AlB2-type ScB2 / r2SCAN / ΔHf -0.92 eV/atom; vs observed: formation enthalpy -307 kJ/mol (298 K, solute-solvent drop calorimetry)
W2CSi (#187) / PET-OMAD-S (machine-learned potential) / ΔHf -0.12 eV/atom
SnSi5 (#119) / SCAN / ΔHf 0.12 eV/atom
LaAl2Ge2 (#164) / MACE-MPA-0 (machine-learned potential) / ΔHf -0.48 eV/atom
CaMg2SbAs (#164), periodic 2/2 multilayer / PBEsol / ΔHf -0.81 eV/atom
KYS2 (#166) / WC (remark: doubtful: it includes the strain energy of another functional's geometry) / ΔHf -1.96 eV/atom
CuSn3 (#123) / SevenNet-l3i5 (machine-learned potential) (remark: doubtful: it relaxed to a cell whose proportions differ from the given one's by over 8%) / ΔHf 0.08 eV/atom
TiAgAl2 (#123) / PET-OMAD-S (machine-learned potential) / ΔHf -0.32 eV/atom
TaIrCo2 (#123) / SevenNet-l3i5 (machine-learned potential) / ΔHf -0.38 eV/atom
HfZr2N3 (P-3m1) / SevenNet-0 (machine-learned potential) / ΔHf -1.74 eV/atom
Ca3Ga3Sn2GeH3 (#146) / PBEsol / ΔHf -0.45 eV/atom
Cd2HgSSe2 (#119) / r2SCAN (remark: doubtful: it includes the strain energy of another functional's geometry) / ΔHf -0.58 eV/atom
Ge3C (#115) / r2SCAN / ΔHf 0.52 eV/atom
Ga2AlNAs2 (#119) / PBEsol / ΔHf -0.19 eV/atom
half-Heusler TiNiSn (#216) / PBEsol / ΔHf -0.59 eV/atom
MgCd2S3 (I-4m2) / PET-OMAD-S (machine-learned potential) / ΔHf -0.90 eV/atom